DFT results

r²SCAN run on Sc9InAl2 [P4/mmm] finished: spontaneous magnetization = 0.23 T, spin polarization of the density of states at the Fermi level = 60 %
r²SCAN run on Np2H2TeS [P-3m1] finished: average Bader charge of Np = 1.75 e, average Bader charge of H = -0.60 e, average Bader charge of Te = -1.03 e, average Bader charge of S = -1.28 e
r²SCAN run on orthorhombic Ca1 Ni2 Si1 [Pmmn] finished: cell volume per atom = 17 A^3/atom [measured: Ca1 Ni2 Si1 (P63/mmc): volume 17.16 Å³/atom (diffraction)]
r²SCAN run on tetragonal Ba3 Bi2 O6 [I4/mmm] finished: Ba 5p PDOS per atom integrated over occupied states = 5.9, Ba 5p-band center vs. VBM (occupied states) = -13.74 eV, Bi 6s PDOS per atom integrated over occupied states = 1.6, Bi 6s-band center vs. VBM (occupied states) = -9.74 eV, Bi 6p PDOS per atom integrated over occupied states = 1.5, Bi 6p-band center vs. VBM (occupied states) = -5.15 eV
HSE06 run on tetragonal Am2 O2 Pb1 [I4/mmm] finished: computed band gap Eg = 0.0 eV
r2SCAN+rVV10 run on antifluorite K2PtBr6 finished: average Bader charge of K = 0.88 e, average Bader charge of Pt = 0.66 e, average Bader charge of Br = -0.40 e
r²SCAN run on monoclinic Al3 Ir2 Y2 [C2/m] finished: Fermi-level DOS including spin-orbit effects = 0.44 per eV per atom, cohesive energy per atom with spin-orbit coupling (SOC) = 5.48 eV/atom
r2SCAN + spin-orbit coupling run on half-Heusler TiPtGe finished: valence-band split-off energy = 0.53 eV, spin splitting of the valence band = 0.00 meV, spin-orbit-induced spin splitting in the conduction band = 0.00 meV